First-principles data

PBEsol+DMFT gives SrCu3O4 in P4/mmm a max. long-lived d moment (PM state) of 0.815 Bohr magnetons and a largest instantaneous d-shell magnetic moment of 0.929 Bohr magnetons. r2SCANh gives SrLu<sub>2</sub>HfO<sub>6</sub> in R-3, No. 148 (+2% biaxial strain in the (0001) plane) a computed minimum direct energy gap of 5.065 eV. EAM (force field) predicts that TaCu<sub>5</sub>Au<sub>4</sub> in C2/m, No. 12 (remark: without LO-TO splitting) has a highest-frequency Γ mode without LO–TO splitting of 212 cm-1. rVV10 predicts that UAs in Pm-3m, No. 221 has a bulk modulus K of 93 GPa. In the lab, it shows a bulk modulus of 121.6 GPa (8-coordinate, high-pressure phase). r2SCAN+rVV10 gives 2H-WSe<sub>2</sub> (+2.25% shear strain between [1-100] and [11-20]) a computed E<sub>gap</sub> of 1.1 eV. As measured, unstrained WSe2 (layer-type, P63/mmc) has a band gap of 1.2 eV. MACE-MPA-0 (machine-learned potential) predicts that NaZn<sub>4</sub>As<sub>3</sub> in P4/mmm, No. 123 has an atomic volume of 22 Å^3/atom. Experiment gives NaZn4As3 (R-3m) a volume of 20.61 Å³/atom (200 K, diffraction). r2SCAN-L predicts that C15H10Se2 in P-1 has an electron effective mass m* of 3.76 m₀. hybrid DFT (HSE06) gives MgLaPt in C2/m, No. 12 (at 2 GPa) an electronic density of states near the Fermi level (within about 0.2 eV) of 0.465 states/eV per atom. G0W0+BSE gives Rb<sub>2</sub>ZnHgF<sub>6</sub> in Fm-3m, No. 225 a refractive index at 589 nm including excitonic effects of 1.563. r2SCAN+D3(BJ) predicts that C10H4F2O2S in Pnma has an atomic volume of 11 Å^3/atom. In experiments on it, the volume is 11.22 Å³/atom (120 K, diffraction). PET-OMat-S (machine-learned potential) gives Pu<sub>2</sub>Pd<sub>2</sub>In in P4/mbm, No. 127 (remark: not the ground state) an atomic volume of 23 Å^3/atom. DFT-PBEsol predicts that NbMo2O6 in P42/mnm (-1.5% biaxial strain in the (100) plane) has a computed E<sub>gap</sub> of 0.0 eV. MVS predicts that CoNiV<sub>2</sub>Sb<sub>4</sub> in P-3m1, No. 164 has an electronic density of states near the Fermi level (within about 0.2 eV) of 0.749 states/eV per atom. vdW-DF3-opt2 predicts that Sc<sub>4</sub>RhCu<sub>2</sub>Pb in R-3m, No. 166 (remark: doubtful: it includes the strain energy of another functional's geometry) has a heat of formation of -0.5 eV/atom. PET-MAD-S 1.6 (machine-learned potential) gives RuCoNi2Si8 in R-3m an atomic volume of 13 Å^3/atom. HISS predicts that palladosilicide (Pd<sub>2</sub>Si) (-2% biaxial strain in the (10-10) plane) has an atomic volume of 14 Å^3/atom. Measurements on unstrained Pd2Si (P-62m) find a volume of 13.94 Å³/atom (diffraction). hybrid DFT (HSE06) predicts that Pd<sub>2</sub>CoIn in P4/mmm, No. 123 (remark: without LO-TO splitting) has a highest-frequency Γ mode without LO–TO splitting of 202 cm-1. DFT-PBEsol predicts that SnPtS<sub>4</sub> in P2/c, No. 13 has an atomic volume of 22 Å^3/atom. hybrid DFT (HSE06) gives Cd3S2Se in P63mc (at 2 GPa) a computed minimum direct energy gap of 1.855 eV and a median optical transition energy E<sub>med</sub> of 6.635 eV. hybrid DFT (HSE06) predicts that AlB<sub>3</sub>N<sub>4</sub> in R3m, No. 160 has a computed minimum direct energy gap of 5.527 eV. DFT-PBEsol predicts that YSc<sub>2</sub>AlN<sub>4</sub> in C2/m, No. 12 (+2% biaxial strain in the (010) plane, other dimensions held) has an electron effective mass m* of 0.28 m₀. DFT-PBEsol gives rock-salt GaTe in Fm-3m an atomic volume of 24 Å^3/atom. In experiments on GaTe (C2/m), the volume is 29.94 Å³/atom (diffraction). MACE-MPA-0 (machine-learned potential) predicts that CdSbS<sub>2</sub>Cl in C2/m, No. 12 has an atomic volume of 25 Å^3/atom. Experiment gives CdSbS2Cl (Pnma) a volume of 23.80 Å³/atom (293 K, diffraction). DFT-PBEsol gives Cs4CrS4 in I-42m (remark: doubtful) an electron effective mass m* of 2.25 m₀. DFT (r2SCAN) gives Nb4GaC3 in P63/mmc (-1.6% biaxial strain in the (0001) plane) an atomic volume of 13 Å^3/atom. hybrid DFT (HSE06) gives Pd<sub>2</sub>NiSi<sub>4</sub> in C2/m, No. 12 an atomic volume of 15 Å^3/atom. r2SCAN0 gives MgAl<sub>2</sub>Se<sub>4</sub> in I-42m, No. 121 a computed E<sub>gap</sub> of 4.1 eV. DFT (r2SCAN) gives AcAgSeO<sub>6</sub> in P312, No. 149 a heat of formation of -1.4 eV/atom. DFT-PBEsol gives BaZnAsF in P4/nmm, No. 129 an atomic volume of 21 Å^3/atom. rev-vdW-DF2 predicts that PtSe<sub>2</sub> in P6<sub>3</sub>/mmc, No. 194 has an electronic density of states near the Fermi level (within about 0.2 eV) of 0.561 states/eV per atom and a ΔE relative to P21/c of 253.9 meV atom⁻¹. DFT (r2SCAN) predicts that copper zinc germanium sulfide (Cu2ZnGeS4) in Ama2 (+0.75% (100) biaxial strain) has a unit-cell edge length a of 7.655 Å, a lattice parameter b of 7.532 Å, a lattice parameter c of 10.54 Å, a D<sub>calc</sub> of 4.298 g/cm³, a mean nearest-neighbour (NN) spacing of 2.261 Å and a minimum distance from S to its nearest neighbors of 2.221 Å. As measured, unstrained Cu2ZnGeS4 (orthorhombic, Pmn21) has a density of 4.35 g/cm³. DFT-PBEsol gives Mg2NiCd in Fm-3m (on the lattice of Mg2NiCu) an electronic density of states near the Fermi level (within about 0.2 eV) of 0.345 states/eV per atom, an average v<sub>F</sub> of 9.137 10⁵ m/s, an elastic stiffness constant C<sub>11</sub> of 152.0 GPa, an elastic stiffness constant C<sub>12</sub> of 129.3 GPa, an elastic stiffness constant C<sub>44</sub> of 82.54 GPa and a largest local spin magnetic moment μ<sub>spin</sub> of 0.000 Bohr magnetons.